Computed values

Formula, Space group, System, Functional, Remark, Result, measured
monoclinic SnGe₃Se₂Te₂, "Pm, no. 6", -, GGA-PBE, doubtful, orientationally averaged effective hole mass (harmonic average) 0.250 m₀, -
triclinic Ta₂ScYO₈, "P1, no. 1", -, GGA-PBEsol, -, average distance between Sc and its 7 nearest neighbours 2.192 angstrom, -
cubic In, "Fm-3m, no. 225", "(0 0 1) surface, t_film = 14.4 Å", r2SCAN meta-GGA, -, density of states within about 0.2 eV of the Fermi energy 0.372 states/eV per atom, -
rhombohedral WSSe, "R3m, no. 160", "isolated sheet, 2-layer stack", GGA-PBEsol, doubtful, conduction band minimum below the vacuum level 4.64 eV, -
rhombohedral SnSiGe₂, "R3m, no. 160", "Ga_Si, substitution level 1/7", PET-MAD-S 1.6 (machine-learned potential), -, substitution energy E_sub -0.51 eV, -
Cu3Al, Pmmn, "(001) surface, 4.6 Å film", r2SCAN meta-GGA, doubtful: it includes the strain energy of another functional's geometry, γ_surf 1.46 J m-2, -
InAl2N3, P3m1, "(11-20) surface, 8.1 Å film", GGA-PBE, -, conduction band minimum below the vacuum level 4.10 eV, -
rhombohedral TaZr₃C₄, "R-3m, no. 166", "v_Zr⁰ (site 2 of 2), simulation box of 32 atoms", GGA-PBEsol, -, mean radial displacement of the defect's first coordination shell (positive outward) 0.083 angstrom; largest displacement magnitude among host-lattice atoms 0.086 angstrom, -
tetragonal ZrLiSiP, "P4/nmm, no. 129", -, PET-OMat-S (machine-learned potential), -, bulk modulus B 94 GPa, -
hexagonal Mo₂SSe₃, "P-6m2, no. 187", "v_Se⁰ (site 2 of 3), 36-atom supercell, elemental reference states", MACE-MPA-0+D3(BJ) (machine-learned potential), -, formation enthalpy 2.74 eV, -
TiO₂-II, "Pbcn, no. 60", "(0 0 1) surface, t_film = 4.9 Å", GGA-PBEsol, -, IP 7.01 eV, "TiO2 (P42/mnm): ionisation energy = 7.36 eV (single crystal, (001) face, photoelectron spectroscopy)"
Ti3Al5, Pmmm, "neutral Ti vacancy (next to 10 Al and 2 Ti), 32-atom cell, Al-rich", MACE-MPA-0 (machine-learned potential), -, formation enthalpy 0.90 eV, -
rhombohedral Hg₂AsI, "R3m, no. 160", "(11-20) surface, t_film = 4.4 Å", DFT-LDA, -, γ_surf 0.16 J m-2, -
rock-salt TiC, "Fm-3m, no. 225", "(0 0 1) surface, t_film = 10.8 Å", DFT-LDA, doubtful: it includes the strain energy of another functional's geometry, γ_surf 2.20 J m-2, TiC (Fm-3m): mean surface energy = 1.19 J/m² (face)
hexagonal Lu₂O₃, -, "(0001) surface, t_film = 17.2 Å", GGA-PBEsol, -, conduction band minimum below the vacuum level 2.84 eV, Lu2O3 (Ia-3): electron affinity = 2 eV
monoclinic SnGe₂SiO₈, "C2, no. 5", -, rigid-ion Morse (force field), -, polycrystalline shear modulus in the Voigt-Reuss-Hill approximation 20.61 GPa; Hill Young's modulus E_H 32.89 GPa; maximum phonon frequency at Γ (simulation cell) 1061 1/cm, -
rhombohedral NbSTe, "R3m, no. 160", "isolated sheet, 1L", PBE+D3(BJ), -, E_form -0.65 eV atom⁻¹, -
orthorhombic Al₂GaIn₂Sb₅, "Imm2, no. 44", "(1 0 0) surface, t_film = 9.1 Å", DFT-LDA, -, conduction band minimum below the vacuum level 4.06 eV, -
HfZr5Si2O16, I-4m2, -, MACE-MPA-0+D3(BJ) (machine-learned potential), -, E_form -3.45 eV atom⁻¹, -
tetragonal Ga₃Zr, "I4/mmm, no. 139", "(1 0 0) surface, t_film = 7.7 Å", vdW-DF-cx, -, work function Φ 4.30 eV, -
CsCl-type CoHf, -, "(1 1 0) surface, t_film = 11.0 Å", GGA-PBEsol, not the ground state, γ_surf 1.88 J m-2, -
MgZn2Te3, P-4m2, "neutral Zn vacancy (site 1 of 2), 24-atom cell, from the pure elements", PET-OMat-S (machine-learned potential), -, formation enthalpy 2.38 eV, -
orthorhombic AlGaN₂, "Pmn2₁, no. 31", "(1 0 0) surface, t_film = 6.3 Å", GGA-PBEsol, -, conduction band minimum below the vacuum level 3.61 eV, -
trigonal AgKBr₂, "P-3m1, no. 164", "v_Br⁰, simulation box of 36 atoms", TPSS, -, calculated width of the largest electronic gap close to E_F 2.177 eV; calculated HOMO-LUMO energy gap ΔE_HL 0.000 eV, -
YMn6Sn6, P6/mmm, -, GGA-PBEsol, doubtful: it includes the strain energy of another functional's geometry, E_form -0.17 eV atom⁻¹, -
rhombohedral Al₅P₃As₂, "R3m, no. 160", "(11-20) surface, t_film = 5.9 Å", GGA-PBEsol, -, conduction band minimum below the vacuum level 5.21 eV, -
monoclinic AlGaIn₂As₄, "Cm, no. 8", -, GGA-PBEsol, -, E_form -0.26 eV atom⁻¹, -
trigonal GaInN₂, "P3m1, no. 156", "B_Ga, substitution level 1/9", GGA-PBE, -, length of lattice vector a 3.361 angstrom; unit-cell parameter c 5.517 angstrom; mean dopant–neighbour distance over the 4 closest atoms 1.707 angstrom; relative variation of the volume per atom -2.921 %, -
rhombohedral NbTaC₂, "R-3m, no. 166", "(10-10) surface, t_film = 4.6 Å", GGA-PBE, -, average distance from each atom to its closest neighbor 2.058 angstrom; slab thickness between the outermost nuclei 3.439 angstrom; min. internuclear distance 2.015 angstrom, -
Al8C4SO3, R3m, -, HSE06 hybrid DFT, -, calculated VBM–CBM gap 0.42 eV, -
monoclinic AlGa₃B₂AsSb₅, "Cm, no. 8", -, DFT-LDA, -, average distance between Al and its 4 nearest neighbours 2.594 angstrom; average distance between B and its 4 nearest neighbours 2.323 angstrom, -
trigonal Mn₂Na₁₄O₉, "P-3, no. 147", -, GGA-PBEsol, -, largest atomic spin magnetic moment 4.080 μB, -